First-principles data

Calculations on Ca2GeSiN4 (space group I-4) with vdW-DF yield a computed largest gap near E_F of 4.044 eV and a computed electronic gap between occupied and empty levels of 4.044 eV.
With HSE, we obtain for ordered In0.4Ga0.6As0.6Sb0.4 (space group No. 8) a computed largest gap near E_F of 0.316 eV and a computed electronic gap between occupied and empty levels of 0.316 eV.
With HSE, we obtain for Ga at the Li position in ilmenite LiNbO3 (substituted fraction x = 1/8) a computed largest gap near E_F of 3.108 eV and a computed electronic gap between occupied and empty levels of 2.412 eV. Experiment gives undoped LiNbO3 (R3c) a band gap of 4.19 eV (ultraviolet reflectivity).
With DSH, we obtain for W substituting for Cr in BaCrO4 (space group I41/a) (1 in 10) a computed largest gap near E_F of 6.147 eV and a computed electronic gap between occupied and empty levels of 6.147 eV. When undoped BaCrO4 (Pnma) is measured, the band gap is 2.6 eV.
Calculations on a neutral O vacancy (site 4 of 7) in BaCuP2O7 (space group P-1) (44-atom cell) with DD-r²SCANH yield a computed largest gap near E_F of 5.701 eV, a computed electronic gap between occupied and empty levels of 5.701 eV, a net spin magnetisation per cell of 4 μ_B and a maximum site-projected spin moment of 0.847 μ_B.
With DD-RSH-CAM, we obtain for Pb at the In position in pyrochlore In2Si2O7 (substituted fraction x = 1/8) (remark: doubtful: a missing or small moment may come from starting with too little spin, or none) a computed largest gap near E_F of 2.126 eV, a computed electronic gap between occupied and empty levels of 0.000 eV, a net spin magnetisation per cell of 0.000 μ_B and a maximum site-projected spin moment of 0.000 μ_B.
Calculations on Zr at the Sn position in ordered Sn0.25Ge0.75O2 (space group No. 10) (substituted fraction x = 1/4) with HSE yield a computed largest gap near E_F of 3.478 eV and a computed electronic gap between occupied and empty levels of 3.478 eV.
Calculations on Mg2Cd4Se5Te (space group No. 156) with HSE yield a computed largest gap near E_F of 1.156 eV and a computed electronic gap between occupied and empty levels of 1.156 eV.
Calculations on a neutral Mn-on-Tl antisite in Tl2CdMnF6 (space group Fm-3m) (30-atom cell) with vdW-DF-cx yield a computed largest gap near E_F of 0.638 eV and a computed electronic gap between occupied and empty levels of 0.000 eV.
With SCAN+rVV10, we obtain for Sb substituting for Ga in zinc-blende GaAs (space group F-43m) (1 in 16) a computed largest gap near E_F of 0.234 eV and a computed electronic gap between occupied and empty levels of 0.000 eV. In the lab, undoped GaAs (zincblende, F-43m) shows a band gap of 1.42 eV (300 K, spectroscopic ellipsometry).
With HSE12s, we obtain for Li4HF3 (space group No. 221) a computed largest gap near E_F of 8.811 eV and a computed electronic gap between occupied and empty levels of 8.811 eV.
With HSE, we obtain for F substituting for O (site 2 of 3) in CsTaP2O8 (space group C2/m) (1 in 24) (remark: doubtful: a hybrid seldom loses a moment, so this one has probably kept a false state from its start) a computed largest gap near E_F of 5.000 eV, a computed electronic gap between occupied and empty levels of 0.000 eV, a net spin magnetisation per cell of 0.000 μ_B and a maximum site-projected spin moment of 0.000 μ_B.
With DD-r²SCANH, we obtain for GeSi11 (space group Fmm2) a computed largest gap near E_F of 0.766 eV and a computed electronic gap between occupied and empty levels of 0.766 eV.
With GGA-PBEsol, we obtain for a neutral Cs-on-K antisite defect in ordered Cs0.5K0.5InI2 (space group No. 10) (32 atoms per supercell) a computed largest gap near E_F of 2.097 eV and a computed electronic gap between occupied and empty levels of 2.097 eV.
Calculations on a neutral Bi-on-Li antisite defect (site 1 of 2) in NaLi2BiBr6 (space group No. 146) (40 atoms per supercell) with DD-RSH-CAM yield a computed largest gap near E_F of 3.703 eV and a computed electronic gap between occupied and empty levels of 3.703 eV.
With HSE, we obtain for a neutral Te vacancy in a sheet of GeTe (32-atom cell) a computed largest gap near E_F of 1.673 eV and a computed electronic gap between occupied and empty levels of 1.673 eV.
With HSE, we obtain for ordered Ge0.2Si0.8 (space group No. 141) a computed largest gap near E_F of 1.039 eV and a computed electronic gap between occupied and empty levels of 1.039 eV. Experimentally, Ge0.2Si0.8 (alloy, amorphous) has an optical gap of 1.62 eV (film, hydrogenated (a-Si1-xGex:H), glow discharge).
With r²SCAN, we obtain for Hg at the Al position in ordered Ga0.5Al0.5Sb (space group No. 122) (substituted fraction x = 1/10) a computed largest gap near E_F of 0.986 eV and a computed electronic gap between occupied and empty levels of 0.000 eV.
Calculations on YAB (YAl3B4O12) (space group R32) with DD-RSH-CAM yield a computed largest gap near E_F of 9.850 eV and a computed electronic gap between occupied and empty levels of 9.850 eV. When YAl3B4O12 (R32) is measured, the optical gap is 7.29 eV (vacuum-ultraviolet transmission cutoff).
Calculations on ordered In0.625Al0.375As (space group No. 8) with GGA-PBEsol yield a computed largest gap near E_F of 0.319 eV and a computed electronic gap between occupied and empty levels of 0.319 eV.
Calculations on Sn at the Ga position (site 3 of 7) in ordered In0.125Ga0.875Te0.375Se0.625 (space group No. 156) (substituted fraction x = 1/21) with HSE06+D3(BJ) yield a computed largest gap near E_F of 0.770 eV and a maximum site-projected spin moment of 0.140 μ_B.
Calculations on Se substituting for C in MgC2 (space group P42/mnm) (1 in 32) with DD-r²SCANH (remark: doubtful) yield a computed largest gap near E_F of 2.320 eV.
Calculations on wurtzite-derived Zn2PN3 with DD-RSH-CAM yield a computed largest gap near E_F of 4.900 eV and a computed electronic gap between occupied and empty levels of 4.900 eV. Experiment gives it a band gap of 4.2 eV (powder, N K-edge X-ray emission and absorption spectroscopy).
With HSE, we obtain for BaNiO3 (space group No. 186) a computed largest gap near E_F of 3.220 eV and a computed electronic gap between occupied and empty levels of 3.220 eV.
With r²SCAN, we obtain for a neutral vacancy on the N sublattice (site 1 of 4) in ordered Ga0.75Al0.25N (space group No. 42) (32 atoms per supercell) a computed largest gap near E_F of 2.047 eV and a computed electronic gap between occupied and empty levels of 0.417 eV. In experiments on Ga0.75Al0.25N (alloy, amorphous), the optical gap is 4.1 eV (film, from transmission cutoff near 300 nm, UV-visible transmission).
With r²SCAN, we obtain for a neutral Ba-on-Zn antisite defect in BaZnCr2O8 (space group No. 148) (48 atoms per supercell) a computed largest gap near E_F of 3.004 eV and a computed electronic gap between occupied and empty levels of 3.004 eV.
With r²SCAN+D3(BJ), we obtain for a neutral H interstitial in ordered GaP0.75As0.25 (space group No. 9) (32 atoms per supercell) a computed largest gap near E_F of 1.109 eV and a computed electronic gap between occupied and empty levels of 0.000 eV. When GaP0.75As0.25 (alloy, F-43m) is measured, the band gap is 2.12 eV (300 K, indirect, single-crystal epitaxial film, optical measurement).
With HISS, we obtain for a neutral Bi-on-Sb antisite (next to 3 Se and 3 Te) in Bi4Sb2Se3Te6 (space group P3m1) (60-atom cell) a computed largest gap near E_F of 0.790 eV and a computed electronic gap between occupied and empty levels of 0.790 eV.
Calculations on PtCuPS2 (space group No. 36) with HSE12 yield a computed largest gap near E_F of 0.988 eV and a computed electronic gap between occupied and empty levels of 0.988 eV.
Calculations on Pb at the Sn position (3-fold site) in Sn3O4 (space group No. 14) (substituted fraction x = 1/12) with HSE yield a computed largest gap near E_F of 2.588 eV and a computed electronic gap between occupied and empty levels of 2.588 eV. Experimentally, Sn3O4 (P21/c) has a band gap of 2.61 eV (nanostructure, diffuse reflectance).
Calculations on Ga6P3As2Sb (space group No. 25) with HSE yield a computed largest gap near E_F of 1.407 eV and a computed electronic gap between occupied and empty levels of 1.407 eV.
With GGA-PBEsol, we obtain for a neutral vacancy on the Cd sublattice (site 4 of 5) in Cd5ZnS4Se2 (space group No. 8) (24 atoms per supercell) (remark: doubtful: the moment doesn't fit the electron count, so bands are partly filled on this k-mesh) a computed largest gap near E_F of 1.038 eV and a computed electronic gap between occupied and empty levels of 0.000 eV.